Calculated properties

Al₄IrY₂Ge₂ (space group I4/mmm, #139)
functional: r²SCAN
ħΩ_p: 3.2 eV
root-mean-square Fermi velocity: 0.59 ×10⁶ m/s
N(EF) for both spins: 0.22 per eV per atom
electron-phonon interaction constant λel-ph: 0.23
transport EPC parameter: 0.25
median phonon energy weighted by α_tr²F(ω)/ω: 17 meV

IrLaGe₃ (space group I4mm, #107)
functional: r²SCAN
plasma frequency along the a axis: 3.6 eV
ħω_p,c: 4.2 eV

PdSrSi₃ (space group I4mm, #107)
functional: r²SCAN
ħΩ_p: 5.3 eV
root-mean-square Fermi velocity: 0.79 ×10⁶ m/s
N(EF) for both spins: 0.31 per eV per atom
electron-phonon interaction constant λel-ph: 0.56
transport EPC parameter: 0.55
median phonon energy weighted by α_tr²F(ω)/ω: 19 meV

Zn₃Pt₂NiY₃ (space group P-62m, #189)
functional: PBEsol with spin–orbit coupling
plasma frequency along the a axis: 2.9 eV
ħω_p,c: 4.6 eV

Ni3B (space group Pnma)
functional: r²SCAN
plasma frequency along the a axis: 2.9 eV
b-axis plasma energy: 3.9 eV
ħω_p,c: 3.9 eV

CuNiY₂ (space group Amm2, #38)
functional: r²SCAN
plasma frequency along the a axis: 4.5 eV
b-axis plasma energy: 4.2 eV
ħω_p,c: 3.1 eV

Ag₂Na (space group Fd-3m, #227)
functional: r²SCAN
ħΩ_p: 6.1 eV
root-mean-square Fermi velocity: 1.04 ×10⁶ m/s
N(EF) for both spins: 0.27 per eV per atom
electron-phonon interaction constant λel-ph: 0.21
transport EPC parameter: 0.19
median phonon energy weighted by α_tr²F(ω)/ω: 9.2 meV

Au₂Nb (space group P6/mmm, #191)
functional: PBEsol with spin–orbit coupling
plasma frequency along the a axis: 3.0 eV
ħω_p,c: 6.9 eV

Al₈PdSc₂ (space group P4/mmm, #123)
functional: r²SCAN
plasma frequency along the a axis: 5.6 eV
ħω_p,c: 3.2 eV

PtMg₂ (space group I4/mcm, #140)
functional: PBEsol with spin–orbit coupling
plasma frequency along the a axis: 4.9 eV
ħω_p,c: 3.9 eV

AlPtHf (space group P-62m, #189)
functional: r²SCAN
plasma frequency along the a axis: 2.7 eV
ħω_p,c: 4.8 eV

Sn₃Ba (space group P6₃/mmc, #194)
functional: r²SCAN
plasma frequency along the a axis: 2.7 eV
ħω_p,c: 8.2 eV

AlAu₂Sc (space group Fm-3m, #225)
functional: r²SCAN
ħΩ_p: 6.3 eV
root-mean-square Fermi velocity: 0.75 ×10⁶ m/s
N(EF) for both spins: 0.47 per eV per atom
electron-phonon interaction constant λel-ph: 1.37
transport EPC parameter: 1.43
median phonon energy weighted by α_tr²F(ω)/ω: 3.7 meV
experimental value: electron–phonon coupling constant 0.77 (by McMillan's formula, inverted McMillan formula from Tc and the Debye temperature)

PdHfAs (space group P-62m, #189)
functional: r²SCAN
plasma frequency along the a axis: 2.5 eV
ħω_p,c: 3.2 eV

D022 HfGa3 (space group I4/mmm)
functional: r²SCAN
ħΩ_p: 5.6 eV
root-mean-square Fermi velocity: 0.91 ×10⁶ m/s
Allen–Dynes logarithmically averaged phonon energy: 14 meV
coupling-weighted RMS phonon energy: 17 meV
EPC constant λ × second moment of the phonon energy ⟨ω²⟩: 81 meV²
phonon energy ħω where cumulative λ(ω) reaches λ/2: 15 meV

TbPdSn (space group Pnma)
functional: r²SCAN
ħΩ_p: 3.8 eV
root-mean-square Fermi velocity: 0.52 ×10⁶ m/s
N(EF) for both spins: 0.44 per eV per atom
electron-phonon interaction constant λel-ph: 0.47
transport EPC parameter: 0.49
median phonon energy weighted by α_tr²F(ω)/ω: 9.4 meV

NdZn3 (space group Pnma)
functional: r²SCAN
ħΩ_p: 3.3 eV
root-mean-square Fermi velocity: 0.38 ×10⁶ m/s
N(EF) for both spins: 0.55 per eV per atom
electron-phonon interaction constant λel-ph: 0.67
transport EPC parameter: 0.69
median phonon energy weighted by α_tr²F(ω)/ω: 10 meV

Al₂ErGe₂ (space group P-3m1, #164)
functional: r²SCAN
ħΩ_p: 5.0 eV
root-mean-square Fermi velocity: 0.84 ×10⁶ m/s
N(EF) for both spins: 0.27 per eV per atom
electron-phonon interaction constant λel-ph: 0.32
transport EPC parameter: 0.36
median phonon energy weighted by α_tr²F(ω)/ω: 14 meV

RhScSi₂ (space group Pnma, #62)
functional: r²SCAN
ħΩ_p: 2.5 eV
root-mean-square Fermi velocity: 0.48 ×10⁶ m/s
N(EF) for both spins: 0.16 per eV per atom
electron-phonon interaction constant λel-ph: 0.22
transport EPC parameter: 0.25
median phonon energy weighted by α_tr²F(ω)/ω: 24 meV

C49 HfGe₂
functional: r²SCAN
ħΩ_p: 3.9 eV
root-mean-square Fermi velocity: 0.63 ×10⁶ m/s
N(EF) for both spins: 0.26 per eV per atom
electron-phonon interaction constant λel-ph: 0.34
transport EPC parameter: 0.34
median phonon energy weighted by α_tr²F(ω)/ω: 16 meV

YRh3Si2 (space group Imma)
functional: r²SCAN
ħΩ_p: 2.7 eV
root-mean-square Fermi velocity: 0.54 ×10⁶ m/s
Allen–Dynes logarithmically averaged phonon energy: 15 meV
coupling-weighted RMS phonon energy: 23 meV
EPC constant λ × second moment of the phonon energy ⟨ω²⟩: 85 meV²
phonon energy ħω where cumulative λ(ω) reaches λ/2: 15 meV

Sn₃Pd₂NiLa₃ (space group P-62m, #189)
functional: r²SCAN
ħΩ_p: 2.0 eV
root-mean-square Fermi velocity: 0.40 ×10⁶ m/s
N(EF) for both spins: 0.22 per eV per atom
electron-phonon interaction constant λel-ph: 0.13
transport EPC parameter: 0.14
median phonon energy weighted by α_tr²F(ω)/ω: 11 meV

GaPtTh (space group P-62m, #189)
functional: PBEsol with spin–orbit coupling
ħΩ_p: 2.6 eV
root-mean-square Fermi velocity: 0.39 ×10⁶ m/s
N(EF) for both spins: 0.36 per eV per atom
electron-phonon interaction constant λel-ph: 0.25
transport EPC parameter: 0.26
median phonon energy weighted by α_tr²F(ω)/ω: 11 meV

Cu₂LiP₂ (space group I4/mmm, #139)
functional: r²SCAN
plasma frequency along the a axis: 4.8 eV
ħω_p,c: 5.0 eV

ZrSn2 (space group Fddd)
functional: r²SCAN
plasma frequency along the a axis: 4.8 eV
b-axis plasma energy: 4.7 eV
ħω_p,c: 4.5 eV

GaZn₄Rh₅ (space group P4/mmm, #123)
functional: r²SCAN
ħΩ_p: 6.3 eV
root-mean-square Fermi velocity: 0.73 ×10⁶ m/s
Allen–Dynes logarithmically averaged phonon energy: 15 meV
coupling-weighted RMS phonon energy: 17 meV
EPC constant λ × second moment of the phonon energy ⟨ω²⟩: 48 meV²
phonon energy ħω where cumulative λ(ω) reaches λ/2: 15 meV

Pd₄La₃Si₄ (space group Immm, #71)
functional: r²SCAN
plasma frequency along the a axis: 4.0 eV
b-axis plasma energy: 3.7 eV
ħω_p,c: 2.8 eV

MgAl2Si2 (space group P-3m1)
functional: r²SCAN
ħΩ_p: 1.9 eV
root-mean-square Fermi velocity: 0.44 ×10⁶ m/s
Allen–Dynes logarithmically averaged phonon energy: 18 meV
coupling-weighted RMS phonon energy: 26 meV
EPC constant λ × second moment of the phonon energy ⟨ω²⟩: 180 meV²
phonon energy ħω where cumulative λ(ω) reaches λ/2: 18 meV

Y3IrPt2Sn3 (space group P-62m)
functional: r²SCAN
plasma frequency along the a axis: 3.1 eV
ħω_p,c: 4.5 eV

MgCa₂Sr₂ (space group I4/mmm, #139)
functional: r²SCAN
ħΩ_p: 3.6 eV
root-mean-square Fermi velocity: 0.42 ×10⁶ m/s
N(EF) for both spins: 1.25 per eV per atom
electron-phonon interaction constant λel-ph: 0.25
transport EPC parameter: 0.26
median phonon energy weighted by α_tr²F(ω)/ω: 11 meV

NiMoP₂ (space group P6₃/mmc, #194)
functional: r²SCAN
ħΩ_p: 3.4 eV
root-mean-square Fermi velocity: 0.48 ×10⁶ m/s
Allen–Dynes logarithmically averaged phonon energy: 23 meV
coupling-weighted RMS phonon energy: 28 meV
EPC constant λ × second moment of the phonon energy ⟨ω²⟩: 200 meV²
phonon energy ħω where cumulative λ(ω) reaches λ/2: 20 meV

RuN2 (space group Pnnm)
functional: r²SCAN
ħΩ_p: 4.0 eV
root-mean-square Fermi velocity: 0.41 ×10⁶ m/s
N(EF) for both spins: 0.33 per eV per atom
electron-phonon interaction constant λel-ph: 0.60
transport EPC parameter: 0.62
median phonon energy weighted by α_tr²F(ω)/ω: 31 meV